Computed values

Compound  Symmetry  Case  Functional  Remark  Result  lab value
SrSnTeO6(11-20) surface  #149  film thickness 5.3 Å  MACE-MPA-0+D3(BJ) (machine-learned potential)  -  surface energy 1.29 J/m²  -
Ir5Al6(001) surface  #71  film thickness 19.0 Å  r2SCAN+rVV10  -  surface energy 2.18 J/m²  -
Ti2Si(10-10) surface  #189  film thickness 5.9 Å  PBEsol  -  surface energy 2.60 J/m²  -
GaAl5P5As  #6  neutral Li interstitial (Li_{i}), 24 atoms per supercell  HSE06  -  theoretical widest gap near the Fermi level 1.924 eV; theoretical gap between filled and empty levels 0.000 eV  -
Zr3Zn2O(001) surface  #213  film thickness 5.4 Å  optPBE-vdW  -  work function 3.65 eV  -
PuCo2Si2  #69  neutral Co on the Pu site (Co_{Pu}), 30-atom supercell, referenced to the pure elements  GAM  doubtful: it includes the strain energy of another functional's geometry  defect formation energy 3.43 eV  -
Cu2HgSiS2Se2  #42  In atom occupying a Si lattice site (In_{Si}), 1 out of 4  PBEsol  -  substitution energy 0.53 eV  -
La3RhPt2Sn3  P-62m  (10-10) surface, 13.1 Å film  PBEsol  -  theoretical band gap 0.00 eV  -
lithium manganese(II) phosphate (LiMnPO4)  #63  Al atom occupying a Mn lattice site (Al_{Mn}), 1 out of 4  PBEsol  not the ground state  net spin moment of the cell 14 μB; largest spin moment on one atom 4.058 μB  -
Ti3Fe2Al  #123  -  r2SCAN  -  density of states within about 0.2 eV of the Fermi level 0.591 states/eV per atom  -
IrRh3  Pmmm  (110) surface, 4.4 Å film  LDA  doubtful  density of states within about 0.2 eV of the Fermi level 1.650 states/eV per atom  -
B2 CaPd  -  -  r2SCAN+D3(BJ)-ATM  -  volume 21.2 Å³ per atom  -
Ca2Ni3ZnSi4  #115  neutral Si vacancy defect (Vac_{Si}) (site 2 of 3), 30-atom supercell, referenced to the pure elements  HSE06  doubtful: it includes the strain energy of another functional's geometry  defect formation energy 1.99 eV  -
Ru3Rh  P63/mmc  Pt substituting for Ru, 1 in 18  r2SCAN  -  lattice constant a 5.414 Å; lattice constant c 4.287 Å; mean distance from the doped site to its 12 nearest neighbours 2.703 Å; change in volume per atom 0.563 %  -
half-Heusler MgCuSb  #216  -  PBEsol  -  volume 19.5 Å³ per atom  volume = 19.55 Å³/atom (diffraction)
CaPdCd  Pnma  (100) surface, 10.8 Å film  LDA  doubtful: it includes the strain energy of another functional's geometry  surface energy 1.25 J/m²  -